{"formula": "NbCo", "sg": "P6̄m2, #187", "xc": "LDA", "computed electronic band gap [eV]": 0.00}
{"formula": "Zn₂In₂O₅", "sg": "P6₃/mmc, #194", "case": "under biaxial strain of +1% in the (0001) plane", "lab value": "Zn2In2O5 (phase not stated): band gap = 2.9 eV (3.6e+20 carriers per cm³)", "xc": "PBE0@PBE", "computed electronic band gap [eV]": 3.12}
{"formula": "Sr₂CaMoO₆", "sg": "Fm3̄m, #225", "lab value": "Sr2CaMoO6 (P21/c): band gap = 2.7 eV (powder, diffuse reflectance)", "xc": "PBE", "computed electronic band gap [eV]": 2.06}
{"formula": "HfO₂", "sg": "P3₂21, #154", "lab value": "HfO2 (phase not stated): band gap = 5.8 eV", "xc": "HSE06@PBE", "computed electronic band gap [eV]": 6.03}
{"formula": "BaTiO₃", "sg": "P6₃/mmc, #194", "lab value": "BaTiO3 (P4mm): band gap = 3.4 eV (bulk)", "xc": "WC", "computed electronic band gap [eV]": 1.61}
{"formula": "CdHg₂Zn₅S₈", "sg": "Pm, #6", "xc": "PBE0@PBE", "computed electronic band gap [eV]": 2.84}
{"formula": "cubic CsPbBr3", "sg": "Pm-3m", "case": "-1.5% biaxial strain in the (111) plane", "xc": "HSE06@PBE", "computed electronic band gap [eV]": 1.86}
{"formula": "Ta2O5", "sg": "I4/mmm", "lab value": "Ta2O5 (Amm2): band gap = 4.0 eV (powder, diffuse reflectance)", "xc": "HSE06", "computed electronic band gap [eV]": 3.14}
{"formula": "Ge₂Au₂Te₅", "sg": "P3̄m1, #164", "xc": "HSE06", "computed electronic band gap [eV]": 0.00}
{"formula": "Ga₃Al₄PAs₆", "sg": "Cm, #8", "case": "under biaxial strain of +1% in the (100) plane", "xc": "HSE06@PBE", "computed electronic band gap [eV]": 1.73}
{"formula": "MgSnZn₂O₄", "sg": "C2/m, #12", "case": "under an applied pressure of 4 GPa", "xc": "HSE06@PBE", "computed electronic band gap [eV]": 1.48}
{"formula": "1T-SnSSe", "case": "under an applied pressure of 1 GPa", "lab value": "SnSSe (alloy, P-3m1): band gap = 1.59 eV (nanostructure, diffuse reflectance)", "xc": "GW (G0W0 from PBE)", "computed electronic band gap [eV]": 1.25}